B2 MnRh / SCAN / net magnetic moment: 2.06 μB per atom
RuCoNi2Si8 (P2/m), +1.2% biaxial strain in the (001) plane / PET-OMat-S (machine-learned potential) / energy relative to the unstrained cell: 2.727 meV/atom / mean in-plane stress, positive in tension: 2.655 GPa
MgSiO3 (C2/m) / DFT-LDA (remark: without LO-TO splitting) / highest zone-center phonon frequency: 1042 cm⁻¹ [experimental value: MgSiO3 (R-3): highest zone-centre phonon = 802 cm⁻¹ (powder, 293 K, Raman spectroscopy)]
ordered Sn$_{0.1}$Ge$_{0.8}$Si$_{0.1}$ (Cm, #8) / PBEsol+D3(BJ) (remark: doubtful: so small a gap may close between the k-points) / theoretical band gap: 0.03 eV
MgSc$_2$GeO$_6$ (P2$_1$/c, #14), pressure: 10 GPa / GGA-PBEsol / theoretical band gap: 4.57 eV
HfSiC2 (P63mc) / LAK (remark: doubtful: it includes the strain energy of another functional's geometry) / formation energy: -0.15 eV per atom
VRuO$_4$ (Cmmm, #65), [001] axis strained uniaxially by -2.4% / GGA-PBE / longest distance from V to its first shell of neighbours: 1.911 Å / mean transverse strain: 0.697 %
W3MoS4Se4 (Pmm2), -2% biaxial strain in the (010) plane / PBE+D3(BJ) / volume: 18.0 Å³ per atom
NaYbSe$_2$ (R$\bar{3}$m, #166) / GGA-PBE / lowest optical phonon at the zone centre (negative if imaginary): 102.6 cm⁻¹ / mean electronic relative permittivity: 5.925 / long-wavelength refractive index (mean over directions): 2.434 / birefringence (extraordinary less ordinary index): -0.343
Li$_2$VNbO$_6$ (R$\bar{3}$, #148) / TPSS (remark: doubtful) / hole mass (harmonic mean over directions): 0.871 m_e
ordered Ga$_{0.75}$Al$_{0.25}$As$_{0.5}$Sb$_{0.5}$ (Pmm2, #25) / PET-OMAD-S (machine-learned potential) / formation energy: -0.21 eV per atom
Sc2AlGaN4 (P4/mmm) / PET-MAD-S 1.6 (machine-learned potential) / volume: 10.2 Å³ per atom